Simulation summary

GGA-PBE gives Au7Cu3 (C2) (+1.5% biaxial strain in the (100) plane) a volume of 16.8 Å³ per atom.
PBE+U predicts that the scandium manganese oxide Sc2Mn3O8 (Cmce) has a volume of 11.6 Å³ per atom.
GGA-PBEsol gives Bi2Ti2O7 (Fd-3m) a volume of 12.4 Å³ per atom.
PBE+D3(BJ)+U predicts that the copper cadmium gallium sulfide CuCd2GaS4 (I-42m) ((100)-plane biaxial strain: -2.4%) has a theoretical direct band gap of 1.040 eV.
GGA-PBEsol gives the hafnium molybdenum oxide HfMoO5 (Pm) ((001)-plane biaxial strain: +0.75%) a unit-cell edge length a of 3.940 Å, a b lattice parameter of 3.791 Å, a unit-cell parameter c of 6.441 Å, a crystal density of 6.191 g/cm³, an average nearest-neighbour interatomic distance of 1.880 Å and a shortest center-to-vertex distance in the O coordination polyhedron of 1.767 Å.
GGA-PBEsol predicts that the strontium hafnium hydride SrHfH6 (C2/m) (remark: doubtful: it includes the strain energy of another functional's geometry) has a ΔEf of -0.40 eV/atom.
GGA-PBEsol gives the indium gallium aluminum arsenide In3Ga2Al2As7 (R3m) ((0001)-plane biaxial strain: -1%) a strain component in the direction normal to (0001) of 0.553 %.
DFT-LDA predicts that Sn2Ge5C (R3m) has a softest optical mode frequency at q = 0 (negative if unstable) of 44.99 cm⁻¹.
r2SCAN meta-GGA gives the iridium telluride IrTe2 (C2/m) (+2% equibiaxial strain in (001), other strain components zero) an electronic density of states near the Fermi level (within about 0.2 eV) of 0.208 states/eV per atom, a strain energy Es of 15.61 meV/atom and a mean in-plane stress (negative in compression) of 4.945 GPa.
r2SCAN meta-GGA predicts that WMoN2 (Imm2) has a crystal density of 12.55 g/cm³ and an average nearest-neighbour interatomic distance of 2.168 Å.
GGA-PBE predicts that the indium niobium sulfide InNbS4 (Cmmm) has a distance from indium to the furthest atom in its first coordination sphere of 2.525 Å.
r2SCAN meta-GGA gives Ba3ZrHf2O9 (P4/mmm) (on the lattice of Ba3ZrTi2O9) an average nearest-neighbour interatomic distance of 2.201 Å and a Hf-site bond length averaged over the 6 nearest neighbours of 2.034 Å.
GGA-PBE gives the lanthanum lutetium oxide LaLuO3 (P3m1) ([11-20] axis strained uniaxially by +0.75%) a strain energy Es of -0.066 meV/atom and a longitudinal stress in uniaxial tension (+) or compression (−) of -0.105 GPa.
GGA-PBEsol gives ordered K0.4Na0.6Cl (I4/mmm) (remark: without LO-TO splitting) an ω_max(Γ) of 231 cm⁻¹.
GW (G₀W₀@PBE) gives wurtzite GaP ([0001] axis strained uniaxially by -1.6%) a theoretical Eg of 1.87 eV. In experiments on GaP (P63mc), the band gap is 2.19 eV (nanostructure, film, 10 K, photoluminescence excitation).
GGA-PBEsol gives Cr2MoO9 (Cmmm) a crystal density of 3.572 g/cm³, an average nearest-neighbour interatomic distance of 1.805 Å, a unit-cell edge length a of 6.957 Å, a b lattice parameter of 12.52 Å, a unit-cell parameter c of 3.673 Å and a Cr-site bond length averaged over the 6 nearest neighbours of 1.805 Å.
r2SCAN+rVV10 gives IrMn (Cmmm) (remark: not the ground state) an electronic density of states near the Fermi level (within about 0.2 eV) of 0.917 states/eV per atom, an average electron speed at the Fermi level of 4.604 10⁵ m/s, a degree of spin polarisation around EF of 3.00 % and a highest spin moment of any atom of 3.759 μ_B.
PBE+D3(BJ) predicts that the yttrium molybdenum selenide YMoSe3 (P3m1) ([11-20] axis strained uniaxially by +0.75%) has a volume of 25.8 Å³ per atom.
DFT-LDA predicts that the lutetium aluminum oxide LuAl3O6 (R3) has a theoretical Eg of 5.05 eV.
GGA-PBEsol gives ScZnInO4 (R3m) (-2.4% uniaxial strain along [11-20], other dimensions held) a softest optical mode frequency at q = 0 (negative if unstable) of 77.56 cm⁻¹.
HSE06@PBE predicts that zinc-blende GeC has a theoretical direct band gap of 4.507 eV.
PET-OMAD-S (machine-learned potential) predicts that Ca6As2Cl3Br3 (P-4m2) has a softest optical mode frequency at q = 0 (negative if unstable) of 33.89 cm⁻¹.
DFT-LDA predicts that NbSi2C2Sn (P3m1) (remark: doubtful: it includes the strain energy of another functional's geometry) has a ΔEf of 0.43 eV/atom.
GGA-PBEsol predicts that cubic perovskite PbSnO3 has a volume of 13.6 Å³ per atom. When PbSnO3 (Fd-3m) is measured, the volume is 15.39 Å³/atom (diffraction).